Computed values

| Crystal | Space group | System | Functional | Remark | Result | lab value |
|---|---|---|---|---|---|---|
| SnSi₆C₇ | R3m, No. 160 | ε_[0001] = -0.75%, uniaxial | PET-MAD-S 1.6+D3(BJ) (machine-learned potential) | - | energy relative to the unstrained cell 0.926 meV/atom; uniaxial stress, positive in tension -3.607 GPa | - |
| SnPtSe₄ | - | isolated sheet, ε_biax = +1.5% in plane | r2SCAN | - | electron affinity 4.78 eV | - |
| Al₈C₄S₃O | R3m, No. 160 | under biaxial strain of +1.5% in the (0001) plane | PBEsol | - | energy relative to the unstrained cell 5.809 meV/atom; mean in-plane stress, positive in tension 4.231 GPa | - |
| SiGe2N4 | P21/m | +1% biaxial strain in the (010) plane | PBEsol | - | energy relative to the unstrained cell 3.141 meV/atom; mean in-plane stress, positive in tension 4.456 GPa | - |
| alpha-Zr | P63/mmc | - | LDA | - | volume 21.6 Å³ per atom | volume = 23.28 Å³/atom (diffraction) |
| wurtzite InSb | - | under biaxial strain of +1.6% in the (0001) plane | MACE-MPA-0+D3(BJ) (machine-learned potential) | - | energy relative to the unstrained cell 4.950 meV/atom; mean in-plane stress, positive in tension 1.390 GPa | - |
| B2 ScAl | Pm-3m | - | LDA | without LO-TO splitting | highest zone-center phonon frequency 296 cm⁻¹ | - |
| VOBr | - | sheet, +1.5% biaxial strain in its plane | r2SCAN | - | net magnetic moment 0.67 μB per atom | - |